Computed values

1. intermetallic V3Hf4Ga (space group #47): HISS net spin moment 1.0 μB/atom
2. full-Heusler VCo2Si: r²SCAN net spin moment 0.8 μB/atom
3. intermetallic Zr2PdMn3Al2 (space group #156), spins ferromagnetic: LDA net spin moment 1.0 μB/atom
4. SmSeF (space group #129), on the lattice of SmSF: vdW-DF2 net spin moment 1.7 μB/atom
5. zirconium nickel antimonide ZrNi4Sb (space group #216): HSE06 net spin moment 0.2 μB/atom
6. RbIrPO6 (space group P312): HSE06 net spin moment 0.1 μB/atom
7. NaCrSe2 (space group P-3m1), at 1.5 GPa: PBEsol net spin moment 0.8 μB/atom [experimental value: NaCrSe2 (R-3m) at ambient pressure: saturation moment per atom = 0.75 μB (single crystal, in a saturating field, 2 K, SQUID magnetometry)]
8. FePdAs (space group P4/nmm), on the lattice of FePdP: r2SCAN+SOC net spin moment 0.4 μB/atom
9. rubidium iron fluoride RbFeF6 (space group #166): r²SCAN net spin moment 0.4 μB/atom
10. MgNi5 (space group Cmmm): PBEsol net spin moment 0.3 μB/atom
11. lead molybdenum fluoride PbMoF6 (space group #166): HSE06 net spin moment 0.2 μB/atom
12. iron thallium telluride Fe2TlTe3 (space group #63), spins up-up-down-down: LDA (VWN) net spin moment 0.0 μB/atom
13. intermetallic Ti4CoCu8Al3 (space group #123), +1.6% biaxial strain in the (001) plane: PBEsol net spin moment 0.2 μB/atom
14. intermetallic PtFe4Ni3 (space group #5), +3% uniaxial strain along [100]: HSE06 net spin moment 1.9 μB/atom
15. copper cadmium tin oxide Cu2CdSnO4 (space group #5): HSE06+D3(BJ) net spin moment 0.1 μB/atom
16. manganese rhodium arsenide MnRhAs (space group #189), spins parallel: LDA net spin moment 1.0 μB/atom
17. intermetallic Ir3Co4 (space group #160), +2% uniaxial strain along [1-100], other dimensions held: HSE06 net spin moment 1.2 μB/atom
18. GdOH (space group #166): PBEsol net spin moment 2.3 μB/atom
19. intermetallic CeCo2Al3 (space group #191): LDA net spin moment 0.0 μB/atom
20. barium lanthanum ruthenium oxide Ba2LaRuO6 (space group #148), +2% uniaxial strain along [0001]: r2SCAN+SOC net spin moment 0.3 μB/atom
21. cesium uranium titanium telluride CsUTiTe5 (space group #51), +2.4% biaxial strain in the (001) plane, other dimensions held: HSE06 net spin moment 0.3 μB/atom
22. GdSiO (space group #12): r²SCAN net spin moment 0.0 μB/atom
23. barium titanium ruthenium oxide Ba4TiRuO8 (space group #65), -1.5% uniaxial strain along [010]: rSCAN net spin moment 0.1 μB/atom
24. strontium nickel oxide Sr3NiO4 (space group #167): PBEsol net spin moment 0.2 μB/atom
25. intermetallic CrAu3 (space group #194), spins parallel: r²SCAN net spin moment 1.1 μB/atom
26. ordered ScHf0.5Ti0.5RuCo (space group #99): LDA net spin moment 0.0 μB/atom
27. UGa3 (space group P4/mmm): r²SCAN (remark: not the ground state) net spin moment 0.0 μB/atom
28. Ru2Co3Rh (space group Pmm2): SCAN net spin moment 1.1 μB/atom
29. uranium arsenide UAs (space group #225): r²SCAN net spin moment 1.4 μB/atom
30. copper tin zinc oxide CuSnZn2O4 (space group #25): r2SCAN+rVV10 net spin moment 0.1 μB/atom
31. C4H10Br2CuN10 (space group #2), at 4 GPa: HSEsol net spin moment 0.0 μB/atom
32. RuPd3Ge2Si2 (space group P4mm), -0.75% biaxial strain in the (001) plane: PBEsol net spin moment 0.1 μB/atom